Simulation summary

When CuFeAg₂P₂O₈ in P4̄ (+3% uniaxial strain parallel to [001]) is calculated with SevenNet-0 (machine-learned potential) (remark: doubtful: it relaxed to a cell whose proportions differ from the given one's by over 8%), the energy relative to the unstrained cell is 0.177 meV/atom and the uniaxial stress, positive in tension is 0.128 GPa.

When Ga₂Y₃SiGe in Cm is calculated with HSE06 (remark: without LO-TO splitting), the highest zone-center phonon frequency is 331 cm⁻¹.

When Ti3TaCo4Al4 in Pmm2 is calculated with EAM (force field) (remark: doubtful: it relaxed to a cell whose proportions differ from the given one's by over 8%), the lowest optical phonon at the zone centre (negative if imaginary) is 85.19 cm⁻¹.

We ran r2SCAN+rVV10 on PtS₂F₂ in C2/m (4.5 GPa) and found that its lattice constant b is 3.121 Å, its lattice constant c is 8.308 Å, its density is 5.993 g/cm³, its mean distance to the nearest neighbour is 1.959 Å, its shortest distance from Pt to its first shell of neighbours is 2.017 Å and its longest distance from Pt to its first shell of neighbours is 2.017 Å.

We ran r²SCAN on Ge6S2SeTe3 in C2/m and found that its volume is 23.4 Å³ per atom.

We ran r²SCAN on Ru₂BaSiP in I4mm (under uniaxial strain of -3% in the [001] direction, other dimensions fixed) and found that its density of states within about 0.2 eV of the Fermi level is 0.388 states/eV per atom, its energy relative to the unstrained cell is 4.435 meV/atom and its uniaxial stress, positive in tension is -2.460 GPa.

When Hf₃Y₄Ge₃O₁₈ in Cm is calculated with PBEsol (remark: doubtful), the hole mass (harmonic mean over directions) is 1.511 m_e.

We ran PBEsol on HfLi₄S₄ in I4̄2m and found that its hole mass (harmonic mean over directions) is 1.498 m_e, its shear modulus (Hill average) is 13.60 GPa, its Young's modulus (Hill average) is 34.88 GPa, its elastic constant C11 is 60.45 GPa and its elastic constant C12 is 14.20 GPa.

When Ni2AlIn in Pmma (+2.4% shear strain between [010] and [100]) is calculated with r²SCAN, the computed band gap is 0.00 eV.

We ran r²SCAN on Ni5CuGa4 in P4/mmm and found that its volume is 11.7 Å³ per atom.

When Bi₄Au₄Sr in I4/m is calculated with rMS-RPBEl, the density of states within about 0.2 eV of the Fermi level is 0.303 states/eV per atom.

We ran r²SCAN on Bi₂SnHg in Fm3̄m (3 GPa) (remark: doubtful) and found that its density of states within about 0.2 eV of the Fermi level is 0.621 states/eV per atom and its mean Fermi velocity is 8.875 10⁵ m/s.

We ran evGW@r2SCAN on KTlO in C2/m and found that its computed smallest direct gap is 3.073 eV.

We ran rVV10 on C₅H₃I₂N in Fmm2 (-0.75% uniaxial strain parallel to [100]) and found that its computed smallest direct gap is 3.098 eV.

We ran HSE06 on Ba₃GeS₄ in P4/mmm (remark: doubtful: the k-mesh, or the interpolation on it, may be too coarse) and found that its extinction coefficient at 589 nm is 0.067.

We ran MS1 on AlPt₂Nb in Fm3̄m and found that its density of states within about 0.2 eV of the Fermi level is 0.713 states/eV per atom and its mean Fermi velocity is 4.822 10⁵ m/s.

We ran AFQMC on C₃H₁₂AlN in R3m and found that its cohesive energy is 3.633 eV/atom.

When ordered Sn₀.₁₂₅Ge₀.₈₇₅ in P4̄m2 is calculated with HSE06, the computed smallest direct gap is 0.320 eV. In experiments on Sn0.125Ge0.875 (alloy, Fd-3m), the band gap is 0.46 eV (film, 295 K, photoluminescence peak).

We ran r²SCAN on CdLi₂GeSe₃Te in Cm and found that its formation energy is -0.82 eV per atom.

We ran rVV10 on C17H10N5O8Te4 in P-1 and found that its hole mass (harmonic mean over directions) is 0.981 m_e.

We ran r²SCAN on Zn₄HgSeTe₄ in Cm and found that its hole mass (harmonic mean over directions) is 0.410 m_e.

When Sn3HfS3Se5 in P3m1 (+1% biaxial strain in the (0001) plane) is calculated with vdW-DF2, the computed band gap is 0.76 eV.

We ran HSE06 on HgGeSe in C2/m and found that its computed band gap is 0.00 eV.

We ran r²SCAN on ZnLaP in P6₃/mmc (remark: doubtful) and found that its density of states within about 0.2 eV of the Fermi level is 0.251 states/eV per atom.